WCrNi (space group Imma); r2SCAN; density of states within about 0.2 eV of the Fermi level 1.095 states/eV per atom
Al4Te3O3 (space group Cm); DSH; theoretical smallest direct gap 3.001 eV
AgCuAl2Te4 (space group I-4); PBEsol; formation energy -0.29 eV per atom
ZrSn2Se6 (space group P-31c); r²SCAN+D3(BJ); density 5.591 g/cm³; mean distance to the nearest neighbour 2.710 Å; lattice constant a 6.633 Å; lattice constant c 12.51 Å; mean distance from the Se site to its 3 nearest neighbours 2.714 Å
Pd2NiSn (space group P4/mmm); HSEsol; mean Fermi velocity 2.619 10⁵ m/s; shear modulus (Hill average) 73.96 GPa; Young's modulus (Hill average) 196.2 GPa; elastic constant C11 263.0 GPa; elastic constant C12 151.5 GPa; elastic constant C13 148.8 GPa
CoPd (space group R-3m), at 9 GPa; BLYP+SOC; density of states within about 0.2 eV of the Fermi level 1.067 states/eV per atom; largest spin moment on one atom 1.808 μB; largest orbital moment on one atom, in size 0.096 μB [experiment: CoPd (phase not stated) at ambient pressure: ordered moment 2 μB (for Co, neutron diffraction)]
MnP-type IrSi (space group Pnma), (001) in-plane biaxial strain of +1%; TM; volume 14.0 Å³ per atom [experiment: unstrained IrSi (Pnma): volume 13.99 Å³/atom (diffraction)]
MoPt5Cu4 (space group P4/mmm); HSE06; formation energy -0.24 eV per atom
RbKHgSb (space group P-3m1); HSE06; theoretical band gap 0.00 eV
Rh4CuAl5 (space group P4/mmm), +2.4% biaxial strain in (001), no Poisson relaxation; r2SCAN; mean distance to the nearest neighbour 2.615 Å; shortest distance from Rh to its first shell of neighbours 2.611 Å; longest distance from Rh to its first shell of neighbours 2.624 Å
FeMnSe3 (space group P2_1/m); LDA; density of states within about 0.2 eV of the Fermi level 0.961 states/eV per atom; spin polarisation near the Fermi level -33.81 %; largest spin moment on one atom 2.329 μB
Ba2SnOS3 (space group Immm); r2SCAN; formation energy -1.86 eV per atom
V2Pt3Zn (space group P4/mmm); SCAN; density of states within about 0.2 eV of the Fermi level 0.532 states/eV per atom
L12 AgCu3 (space group Pm-3m); LDA; shear modulus (Hill average) 56.27 GPa; Young's modulus (Hill average) 152.5 GPa; elastic constant C11 211.9 GPa; elastic constant C12 157.3 GPa; elastic constant C44 90.91 GPa; Poisson's ratio (Hill average) 0.355
In5N2As3 (space group R3m); PET-OMat-S (machine-learned potential) (remark: without LO-TO splitting); highest zone-center phonon frequency 489 cm⁻¹
AlPO2Se2 (space group P1); r2SCAN; hole mass (harmonic mean over directions) 1.142 m_e; shear modulus (Hill average) 18.56 GPa; Young's modulus (Hill average) 44.93 GPa; Poisson's ratio (Hill average) 0.210; longitudinal speed of sound in a polycrystal 3.971 km/s
Li2SiWO6 (space group R3); MS2; theoretical band gap 3.30 eV
β-GaSe; HSE06+D3; volume 25.0 Å³ per atom [experiment: volume 24.13 Å³/atom (diffraction)]
Mo15Ru (space group Pm-3m), on the lattice of Ta15Ru; PBEsol; density of states within about 0.4 eV of the Fermi level 0.911 states/eV per atom
HfPo (space group P6_3/mmc); PBEsol+SOC (remark: doubtful: it includes the strain energy of another functional's geometry); formation energy 0.07 eV per atom
ordered MnSe0.5Te0.5 (space group P3m1); PBEsol (remark: not the ground state); lowest optical phonon at the zone centre (negative if imaginary) 37.15 cm⁻¹
TaV3Co4Ge4 (space group Cm); HSE12; theoretical band gap 0.00 eV
CoRu5Sn6 (space group C2/m), (001) in-plane biaxial strain of -2.4%; HSE06 (remark: doubtful); mean in-plane stress, positive in tension -5.001 GPa
NbTiSnS6 (space group P3m1); LAK; density of states within about 0.2 eV of the Fermi level 0.322 states/eV per atom
ordered WTe0.75Se1.25 (space group Cm); LDA (remark: doubtful: it includes the strain energy of another functional's geometry); formation energy -0.40 eV per atom
AlB4As3P2 (space group Fmm2); r²SCAN+rVV10; volume 19.7 Å³ per atom
YCrNi6 (space group P4/mmm); PET-OMat-S (machine-learned potential) (remark: without LO-TO splitting); highest zone-center phonon frequency 274 cm⁻¹
He (space group Im-3m), P = 2 GPa; LDA+SOC; theoretical smallest direct gap 18.26 eV
stannite Cu2HgSiTe4; PBEsol (remark: doubtful: the gap is so narrow that the bands may be crossed or inverted); theoretical smallest direct gap 0.051 eV
ordered Mg1.5Cd0.5SnO3 (space group P4mm); TASK; mean electron effective mass 0.40 electron masses
SeS (space group P1), +3% biaxial strain in the (001) plane, other dimensions held; rMGGAC; theoretical band gap 2.57 eV
Ga2P2SnO8 (space group P-3); HSE06; theoretical smallest direct gap 4.684 eV